First-principles data

* HfW₃C₂N₂ [Pmm2]: PBE density of states within about 0.2 eV of the Fermi level 0.448 states/eV per atom
* MgSn₃Cd₂O₆ [P4mm], 1.5 GPa: optB88-vdW hole mass (harmonic mean over directions) 0.822 m_e
* WMoTe₄, ultrathin sheet: PBE ionization potential 4.78 eV
* AuMg₃ [P6₃/mmc]: PBE+D4 (remark: doubtful: it includes the strain energy of another functional's geometry) formation energy -0.28 eV/atom
* Ga4AlP5 [Cm], -1% biaxial strain in the (001) plane: PBEsol (remark: doubtful) electron effective mass 0.32 m_e
* zinc-blende SnGe, 6 GPa: PBE (remark: without LO-TO splitting) highest zone-center phonon 249 cm-1
* AuInO2 [R-3m]: WC density of states within about 0.2 eV of the Fermi level 0.178 states/eV per atom, mean Fermi velocity 1.871 10⁵ m/s
* K2PdC2 [P-3m1], -2.25% biaxial strain in the (10-10) plane: PBE (remark: doubtful) hole mass (harmonic mean over directions) 0.674 m_e
* NaLiS₂ [P6₃/mmc], [11̄00] axis strained uniaxially by +0.8%: PBEsol volume 19.1 Å³/atom
* normal spinel zinc orthostannate [Fd3̄m]: PBE formation energy -1.39 eV/atom
* InVCSn [P3m1], at 0.5 GPa: PBEsol density of states within about 0.2 eV of the Fermi level 0.658 states/eV per atom, spin polarisation near the Fermi level 33.66 %, largest spin moment on one atom 0.442 μB
* AuBiS₂ [P3m1]: PBEsol (remark: doubtful) density 7.498 g/cm³, lattice constant a 4.168 Å
* Mg₂AsI [R3m], [112̄0] axis strained uniaxially by -3%: MACE-MPA-0 (machine-learned potential) volume 31.9 Å³/atom
* cubic germanium telluride: PBEsol volume 25.8 Å³/atom [experiment: volume = 27.16 Å³/atom (diffraction)]
* ZrNb₂V₃N₆ [P3m1]: RPBE density of states within about 0.4 eV of the Fermi level 0.426 states/eV per atom
* NiCuAl [F4̄3m], cell parameters taken from PtCuAl: PET-OMat-S (machine-learned potential) lowest optical phonon at the zone centre (negative if imaginary) 136.3 cm⁻¹
* SnSi₄C₃Ge₂ [R3m], 3 GPa: PBE calculated band gap 0.00 eV
* TiWC2 [Pmm2]: PBEsol density of states within about 0.2 eV of the Fermi level 0.850 states/eV per atom, mean Fermi velocity 2.662 10⁵ m/s, shear modulus (Hill average) 138.2 GPa, Young's modulus (Hill average) 358.4 GPa, Poisson's ratio (Hill average) 0.296, longitudinal speed of sound in a polycrystal 6.850 km/s
* B4 magnesium sulfide, +1.6% (0001) biaxial strain, out-of-plane dimension fixed: PBEsol (remark: without LO-TO splitting) highest zone-center phonon 321 cm-1 [experiment: unstrained MgS (Fm-3m): highest zone-centre phonon = 240 cm⁻¹ (infrared spectroscopy)]
* WMoO₆, ultrathin sheet: PBE (remark: doubtful) work function 7.84 eV
* MnPtP [F-43m]: PBEsol lowest optical phonon at the zone centre (negative if imaginary) 218.6 cm⁻¹
* CdHgSSe [R3m], [0001] axis strained uniaxially by +2.4%: LAK volume 29.3 Å³/atom
* Al₂PAs [R3m], -1.5% equibiaxial strain in (0001): MACE-MPA-0 (machine-learned potential) energy relative to the unstrained cell 5.555 meV/atom, mean in-plane stress, positive in tension -2.734 GPa
* CdZnSe2 [R3m], +3% biaxial strain in the (0001) plane, other dimensions held: PET-OMAD-S+D3(BJ) (machine-learned potential) energy relative to the unstrained cell 17.33 meV/atom, mean in-plane stress, positive in tension 3.558 GPa
* Sn₂S₃Se [P3m1], 4 GPa: PBE+D3(BJ) (remark: doubtful) mean electronic relative permittivity 11.13
* α-quartz-type boron arsenate: PBE calculated band gap 3.86 eV
* AgCuO [Cmme]: PBEsol formation energy -0.27 eV/atom
* BiSbSe₃, ultrathin sheet: LDA electron affinity 5.23 eV
* Na2HfWO6 [C2]: PET-OMat-S (machine-learned potential) lowest optical phonon at the zone centre (negative if imaginary) 92.25 cm⁻¹
* Ba₂RuSnO₆ [P4/mmm]: revTPSS magnetic moment 0.21 μB/atom
* InSc2AlO6 [R3], +0.5% biaxial strain in the (0001) plane: HSE06 calculated smallest direct gap 5.436 eV
* wurtzite indium arsenide: PET-OMat-S (machine-learned potential) (remark: without LO-TO splitting) highest zone-center phonon 199 cm-1 [experiment: InAs (P63mc): highest zone-centre phonon = 217.2 cm⁻¹ (nanostructure, 78 K, Raman scattering)]